PBE+D3(BJ) predicts that CuO (P42/mmc) (under +1% of biaxial strain in the (001) plane) has an average DOS within approximately ±0.4 eV of the Fermi level of 0.582 states/eV per atom.
DFT-PBEsol gives a (001)-oriented surface of Ge₂Si (No. 15) (12.9 Å film, hydrogen-capped) an electron affinity of 3.7 eV.
PBE0@PBE gives a (110)-oriented surface of β-SiC (4.6 Å film, hydrogen-capped) a theoretical smallest direct gap of 4.523 eV. Measurements on bulk SiC (cubic, F-43m) find a smallest direct gap of 6.0 eV (300 K).
DFT-PBEsol predicts that a neutral Hf vacancy (7-fold site) in CdHfO3 (Cm) (30-atom cell, from the pure elements) (remark: doubtful: it includes the strain energy of another functional's geometry) has a defect formation energy of 13.5 eV.
DFT-PBEsol gives ordered Ba₀.₅Sr₀.₅Zr₀.₅Ti₀.₅O₃ (No. 25) a cell volume per atom of 13 Å3/atom.
MS2 predicts that a neutral Hf-on-Si antisite defect (Hf_Si) in HfSiC₂ (No. 160) (under +2.25% of biaxial strain in the (0001) plane (on the ordered crystal's own axes), 28-atom cell, from the pure elements) (remark: doubtful: it includes the strain energy of another functional's geometry) has a defect formation energy of -1.2 eV.
DFT (LDA) predicts that Cu₄AgAl (No. 6) (remark: doubtful: it includes the strain energy of another functional's geometry) has an enthalpy of mixing ΔH_mix from the P2/m end members Cu₅Al and Ag₅Al of 39.96 meV atom⁻¹.
DFT-PBEsol gives a (001)-oriented surface of rocksalt CaTe (18.9 Å film) an electron affinity of 3.1 eV. When CaTe (Fm-3m) is measured, the electron affinity is 3.53 eV (temperature dependence of conductivity and thermionic emission).
DFT (LDA) gives the (110) surface of zinc-blende AlAs (F-43m) (8.1 Å film) (remark: doubtful: it includes the strain energy of another functional's geometry) a specific surface energy of 0.9 J m⁻².
DFT-PBE predicts that BaLi₂GeS₄ (No. 121) has a cell volume per atom of 23 Å3/atom.
DFT-PBE gives a (112̄0)-oriented surface of Ag₂CeAs₂ (No. 164) (8.7 Å film) an electron affinity of 4.1 eV.
DFT-r2SCAN gives Zr2CoNiIn (Cmmm) a theoretical electronic band gap of 0.0 eV.
PBEsol+D3(BJ) predicts that a (112̄0)-oriented surface of wurtzite GaP (3.9 Å film) has a theoretical electronic band gap of 1.9 eV. In the lab, GaP (P63mc) shows a band gap of 2.19 eV (nanostructure, film, 10 K, photoluminescence excitation).
PET-OMAD-S (machine-learned potential) predicts that ordered YAlGe₀.₅Si₀.₅ (No. 12) has a VRH shear modulus G of 58.56 GPa and an E_VRH of 143.0 GPa.
MACE-MPA-0+D3(BJ) (machine-learned potential) gives SeS₅ (No. 1) (remark: doubtful: it relaxed to a cell whose proportions differ from the given one's by over 8%) a cell volume per atom of 27 Å3/atom.
optB88-vdW gives ordered Mg₀.₂Zn₀.₄Cd₀.₄O (No. 8) a theoretical electronic band gap of 0.6 eV.
DFT-PBEsol gives a (112̄0)-oriented surface of Li₃As (No. 191) (9.0 Å film) (remark: doubtful: it includes the strain energy of another functional's geometry) a specific surface energy of 0.5 J m⁻².
MACE-MPA-0 (machine-learned potential) predicts that a (001)-oriented surface of fcc NiH (11.2 Å film) has a specific surface energy of 2.6 J m⁻².
DFT-PBE gives a (112̄0)-oriented surface of PdTeSe (No. 156) (7.8 Å film) a specific surface energy of 0.6 J m⁻².
PBE0@PBE gives Rb₂BiSbAl₂O₇ (No. 156) a theoretical electronic band gap of 5.3 eV.
DFT-PBE gives ordered In₀.₂₅Sc₀.₇₅N (No. 25) a cell volume per atom of 14 Å3/atom.
DFT-PBE predicts that a (100)-oriented surface of tetragonal Bi₂Pd (5.0 Å film) has a specific surface energy of 0.6 J m⁻².
HSE03 predicts that a two-dimensional crystal of BiSb₇Te₁₂ (No. 160) (1 layer) has an IP of 5.1 eV.
DFT-PBE predicts that a neutral vacancy on the Hf sublattice (V_Hf) (site 2 of 2) in ordered Hf₀.₇₅Zr₀.₂₅O₂ (No. 121) (24-atom cell) has an avg. 1NN radial relaxation around the defect (+ outward, − inward) of 0.130 angstrom and a maximum displacement of a host atom from its unrelaxed position of 0.212 angstrom.